| crystal | space group | expt. | method | average volume per atom [Å3/atom] |
|---|---|---|---|---|
| Co6Ga2N | I4/mmm | - | r2SCAN meta-GGA | 10.6 |
| tetragonal Ba$_{16}$Sr$_7$HgU$_8$O$_{48}$ | I4/mmm, No. 139 | - | HSE06 hybrid DFT | 17.6 |
| monoclinic Ca$_2$DyTaO$_6$ | P2$_1$/c, No. 14 | - | r2SCAN meta-GGA | 13.1 |
| orthorhombic tellurium trioxide | Cmcm, No. 63 | TeO3 (R-3c): volume = 11.35 Å³/atom (diffraction) | r2SCAN meta-GGA | 13.3 |
| trigonal ZnH(OH) | P3m1, No. 156 | - | r2SCANh | 10.1 |
| monoclinic FeAsO$_3$ | C2/m, No. 12 | - | r2SCANh | 17.8 |
| cubic aluminum | P4$_1$32, No. 213 | Al (Fm-3m): volume = 16.41 Å³/atom (diffraction) | DFT (PBEsol) | 16.7 |
| monoclinic RbZn$_3$GaS$_5$ | C2/c, No. 15 | - | r2SCANh | 22.4 |
| rhombohedral YInSe$_2$ | R$\bar{3}$m, No. 166 | - | r2SCAN meta-GGA | 28.6 |
| rhombohedral SiB$_6$CP$_6$ | R3m, No. 160 | - | r2SCAN+rVV10 | 11.5 |
| triclinic Y$_{16}$PdGa$_{15}$O$_{48}$ | P$\bar{1}$, No. 2 | - | r2SCANh | 11.0 |
| NbGeSb | I4/mmm | - | r2SCAN meta-GGA | 19.3 |
| monoclinic Ca$_3$Sc$_8$ThO$_{16}$ | Pm, No. 6 | - | r2SCAN meta-GGA | 12.0 |
| famatinite-type In$_{0.25}$Ga$_{0.75}$N | - | - | r2SCAN+rVV10 | 12.2 |
| orthorhombic NaHoGe$_2$Te$_4$ | Pbam, No. 55 | - | r2SCAN+rVV10 | 29.8 |
| La2HfN3 | C2/m | - | r2SCAN meta-GGA | 15.6 |
| orthorhombic CsCu$_2$VS$_4$ | Ama2, No. 40 | - | r2SCAN+rVV10 | 23.3 |
| monoclinic PdTi$_4$Te$_8$ | C2/m, No. 12 | - | r2SCAN meta-GGA | 26.0 |
| rhombohedral Rh$_3$Zn$_4$ | R$\bar{3}$, No. 148 | - | r2SCAN meta-GGA | 13.3 |
| trigonal Zr$_3$Ta$_2$N$_6$ | P$\bar{3}$m1, No. 164 | - | r2SCAN meta-GGA | 12.2 |
| Cs3Sc8Hf4O8N8 | R32 | - | r2SCAN+rVV10 | 13.9 |
| monoclinic Bi$_{23}$MoAs$_8$Te$_{24}$ | Cm, No. 8 | - | r2SCAN+rVV10 | 33.3 |
| K2CuCrF6 | Fm-3m | - | HSE06 hybrid DFT | 14.2 |
| RaCu9Al4 | I4/mcm | - | r2SCAN meta-GGA | 15.1 |